First-principles data

Calculations on rutile CrO2 [P42/mnm] (-2.4% biaxial strain in the (110) plane) with DFT-PBE yield a calculated band gap of 0.00 eV.
With PBEsol+D3(BJ), we obtain for Al$_{2}$NP [P3m1, no. 156] ((0001) plane strained biaxially by +1%) (remark: without LO-TO splitting) an ω$_{max}$(Γ) of 649 cm⁻¹.
Calculations on a free-standing 2D crystal of magnesium tin bromide Mg$_{2}$SnBr$_{6}$ (isotropic in-plane strain of +1.6%) with r2SCAN+rVV10 yield an EA of 3.30 eV.
With PET-MAD-S 1.6 (machine-learned potential), we obtain for Cu2NF [P-4m2] a G$_{H}$ of 10.52 GPa, a modulus of elasticity (Hill average) of 30.61 GPa, a Hill-averaged Poisson ratio of 0.455, a longitudinal sound velocity v$_{l}$ (polycrystalline) of 4.675 km/s, a transverse sound velocity v$_{t}$ of the polycrystalline aggregate of 1.348 km/s and a Debye temperature from elastic constants of 202.9 K.
Calculations on the vanadium tungsten molybdenum silicide VWMoSi$_{6}$ [Fmm2, no. 42] (+2.25% shear, axes [100] and [010]) with DFT-PBE yield an average nearest-neighbor distance of 2.583 Å, a shortest Mo–neighbor distance in the first coordination shell of 2.584 Å and a maximum first-shell Mo–neighbour separation r$_{max}$ of 2.634 Å.
As measured, unstrained InCuSe2 (I-42d) has a volume of 24.26 Å³/atom (diffraction). Calculations on alpha-InCuSe$_{2}$ ((001) plane strained biaxially by -1.5%) with PET-OMat-S+D3(BJ) (machine-learned potential) yield an average volume per atom of 24.1 A^3/atom.
When CsI (Pm-3m) at ambient pressure is measured, the band gap is 6.2 eV. Calculations on CsCl-type CsI (at a pressure of 2 GPa) with DFT-PBEsol yield a calculated band gap of 3.94 eV.
Calculations on WSSe [P$\bar{6}$m2, no. 187] ((0001) plane strained biaxially by +1.5%) with PBE+D3(BJ) yield a cell parameter a of 3.261 Å, a c of 24.79 Å, a crystal density of 8.579 g/cm³, an average nearest-neighbor distance of 2.471 Å, a shortest W–neighbor distance in the first coordination shell of 2.423 Å and a maximum first-shell W–neighbour separation r$_{max}$ of 2.538 Å.